HSE06 gives POI3 [No. 12] a calculated E_gap of 2.73 eV.

r2SCAN+rVV10 predicts that Hg2ICl [No. 156] has a calculated E_gap of 1.43 eV.

an optimally tuned hybrid with spin-orbit coupling gives SrI2 [No. 164] a calculated E_gap of 5.82 eV.

r2SCAN+rVV10 gives YCoI [No. 164] a calculated E_gap of 0.00 eV.

HSE06 predicts that Cu2GaAlTe4 [No. 121] has a calculated E_gap of 1.08 eV. Measurements on Cu2GaAlTe4 (alloy, I-42d) find a band gap of 1.42 eV (nanostructure).

r2SCAN+U gives Li3FeO4 [No. 31] a calculated E_gap of 0.78 eV.

an optimally tuned hybrid with spin-orbit coupling gives NaTlSe2 [No. 140] a calculated E_gap of 1.85 eV.

HSE06 gives O2-LiCoO2 [No. 186] a calculated E_gap of 4.25 eV.

r2SCAN gives KMg(CO3)(HCO3)·H2O [No. 1] a calculated E_gap of 5.18 eV.

HSE06 predicts that LiBaPO4 [No. 173] has a calculated E_gap of 6.45 eV.

r2SCAN predicts that Cr2PuO7 [Cmc21] has a calculated E_gap of 1.21 eV.

DD-r2SCANH gives KCl a calculated E_gap of 8.95 eV. Experiment gives it a band gap of 8.5 eV (NaCl structure, approximate value).

r2SCAN predicts that Na3MoSe3 [No. 148] has a calculated E_gap of 1.15 eV.

r2SCAN gives K2CrS2 [No. 72] a calculated E_gap of 0.84 eV.

r2SCAN+rVV10 gives Rb2KYBr6 [P21/c] a calculated E_gap of 4.59 eV.

r2SCAN+U predicts that Fe3TiO6 [P1] has a calculated E_gap of 0.86 eV.